[SOGGA] CuTi₅ in Cmmm: energy of formation = 0.03 eV per atom
[r2SCAN] BCFe₂La₄Zn₂ in I4/mmm (remark: doubtful): lowest optical phonon at the zone centre (negative if imaginary) = -28.10 cm⁻¹
[PBEsol] Hf₂Sn in Cmmm, biaxially strained by +2% in the (100) plane (remark: without LO-TO splitting): top optical phonon = 174 cm⁻¹
[PET-OMAD-S (machine-learned potential)] Sc4AsTe3 in Cmmm: bulk modulus = 72 GPa
[HSE06] HfO₃Zn in R3c: calculated band gap = 5.42 eV
[HLE17] rubidium iodate in Pmn2₁: calculated smallest direct gap = 3.489 eV [experimental value: RbIO3 (R3m): band gap 4.0 eV (powder)]
[PBEsol] MgO₆Sc₂Si in R3 (remark: without LO-TO splitting): top optical phonon = 704 cm⁻¹
[BLYP] ordered Cd₀.₂₅Zn₀.₇₅Se in R3m, biaxially strained by +2.4% in the (112̄0) plane: energy relative to the unstrained cell = 8.547 meV/atom, mean in-plane stress, positive in tension = 2.161 GPa